Simulation summary

GGA-PBE predicts that monoclinic Co1 Ni1 O2 in P2/m (-3% biaxial strain in the (010) plane, other dimensions held) has a net magnetic moment of 0.0 μB per atom. revPBE gives cubic Ag1 Al1 Co1 Pt1 in F-43m (on the lattice of RuPtAgAl) a net magnetic moment of 0.3 μB per atom. GGA-PBEsol predicts that SrY2CoO5 in Immm (spins alternating (110) planes) has a net magnetic moment of 0.0 μB per atom. AM05 predicts that tetragonal K1 La1 O6 Ru2 in P4/mmm (+1.2% shear strain between [110] and [001]) (remark: doubtful) has a net magnetic moment of 0.0 μB per atom. GGA-PBEsol gives trigonal Co6 Ga2 Mn3 Sn1 in P-3m1 (-1.2% uniaxial strain along [0001]) a net magnetic moment of 1.1 μB per atom. r²SCAN gives BaCr2Sb2O7 in C2 a net magnetic moment of 0.0 μB per atom. r²SCAN predicts that MnCoPd3Ni3 in P-4m2 (remark: not the ground state; doubtful) has a net magnetic moment of 0.5 μB per atom. DFT-LDA predicts that rock-salt CrN in Fm-3m (remark: not the ground state; doubtful) has a net magnetic moment of 0.6 μB per atom. GGA-PBEsol predicts that orthorhombic Cl4 Fe3 Ga3 N4 in Imm2 (+2.4% biaxial strain in the (001) plane, other dimensions held) has a net magnetic moment of 0.8 μB per atom. r²SCAN predicts that CaCoB3O7 in Cmme has a net magnetic moment of 0.0 μB per atom. GGA-PBE gives CsCl-type NiMn a net magnetic moment of 2.2 μB per atom. In experiments on Fe3 Sn1 (P63/mmc), the saturation moment per atom is 1.7 μB (single crystal, 2 K, SQUID magnetometry). r²SCAN gives cubic Fe3 Sn1 in Fm-3m a net magnetic moment of 1.9 μB per atom. GGA-PBE predicts that CuCr4VS8 in F-43m (remark: not the ground state) has a net magnetic moment of 0.7 μB per atom. HSE predicts that cubic Mn1 Te2 in Pa-3 (on the lattice of RuTe2) has a net magnetic moment of 1.1 μB per atom. DFT-LDA predicts that FeO in Fm-3m (+2.4% biaxial strain in the (111) plane) has a net magnetic moment of 2.0 μB per atom. In the lab, Ni (Fm-3m) shows a saturation moment per atom of 0.6 μB (bulk). WC predicts that gamma-Ni has a net magnetic moment of 0.6 μB per atom. r²SCAN predicts that Fe3Ni in Fm-3m (at 12 GPa) has a net magnetic moment of 2.3 μB per atom. LDA+U predicts that triclinic Ba1 Fe2 O8 P2 in P-1 (+1.6% uniaxial strain along [010]) has a net magnetic moment of 0.6 μB per atom. GGA-PBE gives rhombohedral Co8 Cr1 Zr3 in R3m a net magnetic moment of 0.7 μB per atom. GGA-PBEsol predicts that tetragonal Al2 C1 Co6 in P4/mmm has a net magnetic moment of 0.4 μB per atom. Experimentally, BiFeO3 (perovskite) has a saturation moment per atom of 0.01 μB (in a saturating field, 5 K, weak ferromagnetism of canted antiferromagnet, epitaxial film, SQUID magnetometry). GGA-PBE gives alpha-BiFeO3 (+0.5% uniaxial strain along [11-20]) (remark: not the ground state) a net magnetic moment of 0.8 μB per atom. r²SCAN+rVV10 predicts that InCrBr3 in P21/c (-0.5% biaxial strain in the (001) plane) has a net magnetic moment of 0.8 μB per atom. Experimentally, Mn3Ge (D0_22, I4/mmm) has a saturation moment per atom of 0.23 μB (298 K, composition Mn3.4Ge). GGA-PBEsol gives cubic Heusler Mn3Ge (remark: doubtful) a net magnetic moment of 0.3 μB per atom. GGA-PBEsol gives MoCrBi4 in C2 (+3% uniaxial strain along [001]) a net magnetic moment of 0.0 μB per atom.